rSCAN run on platinum ditelluride [P-3m1], -2.4% biaxial strain in the (0001) plane, other dimensions held finished: calculated band gap = 0.00 eV; vs measured: PtTe2 (1T monolayer, P-3m1): band gap = 0.51 eV (monolayer, film, scanning tunneling spectroscopy)
hybrid DFT (HSE06) run on SnSe2O6 [P21/c] (remark: without LO-TO splitting) finished: highest zone-center phonon = 922 cm⁻¹
HISS+SOC run on NbCuRhAl intermetallic [P4mm] finished: density of states within about 0.2 eV of the Fermi level = 0.442 states/eV per atom, mean Fermi velocity = 5.029 10⁵ m/s
DFT (r2SCAN) run on HfZr3V4Ge4 (hafnium zirconium vanadium germanide) [I4mm] finished: formation energy = -0.74 eV per atom
hybrid DFT (HSE06) run on CsAu2Cl2I [P21/m] finished: volume = 33.6 Å³ per atom
DFT (r2SCAN) run on InPS3Se [P1], +3% uniaxial strain along [001] finished: energy relative to the unstrained cell = 2.419 meV/atom, uniaxial stress, positive in tension = 0.993 GPa
rev-vdW-DF2 run on SnSTe [C2/m], -0.8% biaxial strain in the (100) plane finished: density of states within about 0.2 eV of the Fermi level = 0.240 states/eV per atom, energy relative to the unstrained cell = 0.861 meV/atom, mean in-plane stress, positive in tension = -0.668 GPa
PET-OMAD-S (machine-learned potential) run on Ta8AlGaGe2 [P422], -2.4% biaxial strain in the (001) plane finished: energy relative to the unstrained cell = 19.59 meV/atom, mean in-plane stress, positive in tension = -8.049 GPa
DD-r2SCANH run on La2ZnPtO6 (lanthanum zinc platinum oxide) [R-3] finished: calculated band gap = 3.88 eV
DFT (r2SCAN) run on LaGaAl intermetallic [C2/m] finished: formation energy = -0.63 eV per atom
PBEsol+D3 run on LaF2Cl [R-3m] finished: lowest optical phonon at the zone centre (negative if imaginary) = 56.67 cm⁻¹
DFT-PBEsol run on RbTlO2 (rubidium thallium oxide) [R-3m] finished: bulk modulus = 80 GPa